{"compound": "VMnAlC", "space_group": "P-6m2", "system": "Sn substituting for Al (next to 6 Al and 6 Mn), 12.5% Sn", "method": "PBE", "lattice constant a [Å]": 2.913, "lattice constant c [Å]": 12.71, "mean distance from the doped site to its 12 nearest neighbours [Å]": 2.809, "change in volume per atom [%]": 1.867}
{"compound": "orthorhombic Mg₂Hg", "space_group": "Pnma", "system": "neutral vacancy on the Mg sublattice (site 1 of 2), 24-atom cell, Mg-rich", "method": "PET-OMat-S (machine-learned potential)", "defect formation energy [eV]": 0.67}
{"compound": "hexagonal GeSiCSn", "space_group": "P6₃mc", "system": "Al substitutional on Ge, 1 in 8", "method": "r2SCAN", "lattice constant a [Å]": 3.709, "lattice constant c [Å]": 12.46, "mean distance from the doped site to its 4 nearest neighbours [Å]": 2.430, "change in volume per atom [%]": 0.431}
{"compound": "tetragonal TiTaC₂", "space_group": "P4/mmm", "method": "LDA (VWN)", "density of states within about 0.2 eV of the Fermi level [states/eV per atom]": 0.304, "mean Fermi velocity [10⁵ m/s]": 6.642}
{"compound": "trigonal ordered AlSe₀.₇₅S₀.₂₅", "space_group": "P3m1", "system": "neutral Cu interstitial, 32-atom cell, from the pure elements", "method": "SevenNet-l3i5 (machine-learned potential)", "remark": "doubtful: it includes the strain energy of another functional's geometry", "defect formation energy [eV]": 0.22}
{"compound": "defect stannite zinc thiogallate", "method": "GLLB-SC", "calculated smallest direct gap [eV]": 3.473}
{"compound": "Al₇GaTe₂Se₂S₄", "system": "two-dimensional (2D) nanosheet", "method": "r2SCAN", "ionization energy [eV]": 5.63}
{"compound": "(101̄0) hexagonal hafnium nitride surface", "space_group": "P6₃/mmc", "system": "5.4 Å film", "method": "PBEsol", "mean distance to the nearest neighbour [Å]": 2.160, "distance between the film's outermost nuclei [Å]": 3.985, "shortest distance between two atoms [Å]": 2.140}
{"compound": "trigonal Sr₄AlIn₃Sn₄", "space_group": "P3m1", "method": "r2SCAN", "energy of formation [eV/atom]": -0.60}
{"compound": "(112̄0) rhombohedral GaAlO₃ surface", "space_group": "R3̄", "system": "9.9 Å film", "method": "HSE06@PBE", "calculated smallest direct gap [eV]": 3.878, "measured": "GaAlO3 (alloy, R-3c): band gap = 6.45 eV (film, XPS energy-loss onset)"}
{"compound": "θ-tantalum nitride", "system": "Hf substitutional on Ta, 1 in 18", "method": "optB88-vdW", "remark": "doubtful: it includes the strain energy of another functional's geometry", "substitution energy [eV]": -0.42}
{"compound": "In₆Ga₂Se₃S₅", "system": "two-dimensional (2D) nanosheet", "method": "PET-OMat-S (machine-learned potential)", "energy of formation [eV/atom]": -0.55}